Calculations on InAlO3 (R32) (under biaxial strain of +1% in the (10-10) plane) with HSE06@PBE yield a calculated band gap of 4.14 eV.

With PW91, we obtain for Zn8S7Se (P3m1) a calculated band gap of 1.65 eV.

Calculations on MgZnSn2O6 (R3) with DFT-HSE06 yield a calculated band gap of 3.78 eV.

Calculations on WMoS3Se (P3m1) (+3% uniaxial strain along [1-100]) with PBE+D3(BJ) yield a calculated band gap of 0.55 eV.

Calculations on MgCdS2 (R-3m) (under biaxial strain of +1.5% in the (0001) plane) with DFT-PBEsol yield a calculated band gap of 1.21 eV.

With DFT (LDA), we obtain for ZnMnTe2 (C2/m) a calculated band gap of 0.00 eV. As measured, ZnMnTe2 (alloy, F-43m) has an optical gap of 2.0 eV (UV-vis-NIR absorption edge).

With PW91, we obtain for ZrOS (P213) (under biaxial strain of +0.75% in the (001) plane) a calculated band gap of 2.33 eV.

With DFT-HSE06, we obtain for Zn7S6Se (Imm2) a calculated band gap of 3.01 eV.

With AM05, we obtain for VS2 (Pbcn) a calculated band gap of 0.00 eV.

Calculations on Ga5AlAs6 (Cm) with TPSS yield a calculated band gap of 0.51 eV.

With GW (G0W0@PBE), we obtain for AlB5N6 (P-62m) ([1-100] axis strained uniaxially by +3%) a calculated band gap of 5.28 eV.

Calculations on ScCu2GaO4 (P-3m1) ([0001] axis strained uniaxially by -1.6%) with DFT-HSE06 yield a calculated band gap of 2.58 eV.

Calculations on Ba2ZrTiO6 (Fm-3m) with PW91 yield a calculated band gap of 2.31 eV. When Ba2ZrTiO6 (alloy, Pm-3m) is measured, the band gap is 3.3 eV (diffuse reflectance).

With r2SCAN+rVV10, we obtain for ZnSe (P4/nmm) a calculated band gap of 2.09 eV. Measurements on ZnSe (F-43m) find a band gap of 2.7 eV (bulk).

Calculations on MoTiB2 (I41md) (on the lattice of MoMnB2) with DFT-r2SCAN yield a calculated band gap of 0.00 eV.

With RPBE, we obtain for Pt2Cu (I4/mmm) (at the lattice parameters of Co2Cu) a calculated band gap of 0.00 eV.

With HSE03, we obtain for a sheet of Cr2F3Cl3 (+2.4% uniaxial strain in its plane, at right angles to a shortest lattice vector) a calculated band gap of 3.71 eV.

Calculations on CoNi2Cu3 (Cm) with DFT-r2SCAN yield a calculated band gap of 0.00 eV.

With DFT-PBEsol, we obtain for a sheet of CoSb2S4 a calculated band gap of 0.00 eV.

With HSE06+SOC, we obtain for a 2D slab of ZrSSe a calculated band gap of 1.31 eV.

Calculations on ScAgO2 (P63/mmc) with DFT-PBEsol yield a calculated band gap of 2.16 eV. In the lab, ScAgO2 (R-3m) shows an optical gap of 3.8 eV (powder, diffuse reflectance).

With WC, we obtain for CoPt2NiSi4 (Pm) (under biaxial strain of -3% in the (010) plane) a calculated band gap of 0.00 eV.

Calculations on Pb2RuTaO6 (P4/mmm) with DFT-PBE yield a calculated band gap of 0.00 eV.

With GW (G0W0@PBE), we obtain for GaN (under biaxial strain of +1% in the (0001) plane) a calculated band gap of 2.66 eV. As measured, unstrained GaN (P63mc) has a band gap of 3.4 eV (bulk).

With DFT-PBE, we obtain for WMo2N3 (C2/m) (+2.25% shear strain between [001] and [010]) a calculated band gap of 0.00 eV.

With GLLB-SC, we obtain for SnGe3O8 (Immm) ([010] axis strained uniaxially by +1.6%) a calculated band gap of 2.98 eV.

With DFT-r2SCAN, we obtain for Y2Al3BN6 (Cm) (at the lattice parameters of In2Al3BN6) a calculated band gap of 2.43 eV.

Calculations on Ti2N2O (Cmc21) with DFT-PBEsol yield a calculated band gap of 2.05 eV.

Calculations on TlGa3AlP5 (R3m) with PBEsol0 yield a calculated band gap of 1.95 eV.

Calculations on Ge2Si5 (Cm) (at 3 GPa) with DFT (LDA) yield a calculated band gap of 0.41 eV.

With DFT-PBE, we obtain for TiSnS4 (P2/m) (at 4 GPa) a calculated band gap of 0.00 eV.

Calculations on Co3Ni3Cd2N2 (Pmmm) ([100] axis strained uniaxially by +1.5%) with DFT-r2SCAN yield a calculated band gap of 0.00 eV.